Computed values

Ti4Al3Si4Ge [C2] by PW91 → theoretical E_g 0.00 eV
Ag2S [Cmcm] by PBE+D3 → theoretical E_g 1.25 eV [measured: Ag2S (P21/c): band gap 1.06 eV]
4H-Ag (0001) surface [P63/mmc], 4.7 Å thin film by PBE+D3(BJ) → theoretical E_g 0.00 eV [measured: bulk Ag (Fm-3m): band gap 0 eV (a metal, no gap)]
BaPbTi2O6 [Pmm2] by hybrid DFT (HSE06) → theoretical E_g 3.55 eV
GaSb (110) surface, 4.4 Å thin film by TPSS → theoretical E_g 0.99 eV [measured: bulk GaSb (F-43m): band gap 0.67 eV (298 K)]
TaNbO5 (010) surface [P21/m], 3.8 Å thin film by DFT (PBE) → theoretical E_g 2.76 eV
Al2GaAs3 [P3m1], (11-20) surface, 8.0 Å film by PBE0@PBE → theoretical E_g 2.37 eV
La2YLuO6 (11-20) surface [P3m1], 3.8 Å thin film by WC → theoretical E_g 3.14 eV
InGaS2 [R3m] by GW (G0W0 from PBE) → theoretical E_g 1.68 eV
ThOS (100) surface [P4/nmm], 7.9 Å thin film by DFT (PBEsol) → theoretical E_g 2.13 eV [measured: bulk ThOS (P4/nmm): band gap 2.22 eV (single crystal, single-crystal optical absorption)]
beta-GaS, isolated sheet, 3L by HSE06@PBE → theoretical E_g 2.58 eV [measured: GaS (beta-GaS, hexagonal layered, P63/mmc): band gap 2.44 eV (few layers, 10.3 nm, spectroscopic imaging ellipsometry)]
Ag2CO3 [P21/m] by HSE06@PBE → theoretical E_g 1.78 eV [measured: band gap 2.5 eV (monoclinic)]
In2AlPAs2 (010) surface [Cm], 4.1 Å thin film by HSE06@PBE → theoretical E_g 2.37 eV
YGe3 (001) surface [Cmcm], 5.8 Å thin film by DFT (PBEsol) → theoretical E_g 0.00 eV
InGaSbAs (11-20) surface [R3m], 4.3 Å thin film by DFT (PBEsol) → theoretical E_g 1.20 eV
4H diamond (C) [P63/mmc] by PBEsol+D3(BJ) → theoretical E_g 4.55 eV [measured: C (phase not stated): band gap 5.4 eV]
MgLiBi (110) surface [F-43m], 4.6 Å thin film by DFT (PBEsol) (remark: doubtful: the cells may differ in a second way, such as a distortion that only some of them made, so their differences needn't come from the stated change) → theoretical E_g 1.10 eV [measured: bulk MgLiBi (antifluorite type, F-43m): band gap 0.4 eV]
Ag3NbS4 [P-43m] by HSE06@PBE → theoretical E_g 2.84 eV
IrWO5 (010) surface [Amm2], 9.8 Å thin film by DFT (PBE) → theoretical E_g 0.00 eV
9R-ZnS (11-20) surface [R3m], 5.6 Å thin film by hybrid DFT (HSE06) → theoretical E_g 3.88 eV [measured: bulk ZnS (sphalerite, F-43m): band gap 3.54 eV (298 K)]
cubic Li2S (110) surface, 4.0 Å thin film by BLYP → theoretical E_g 3.41 eV
wurtzite BAs by GFN1-xTB (tight binding) → theoretical E_g 2.00 eV [measured: BAs (zincblende, F-43m): band gap 1.82 eV]
Ba2Sb (100) surface [I4/mmm], 10.6 Å thin film by DFT (LDA) → theoretical E_g 0.00 eV
Li3AuH4O4 [Cm] by PBE0@PBE → theoretical E_g 3.79 eV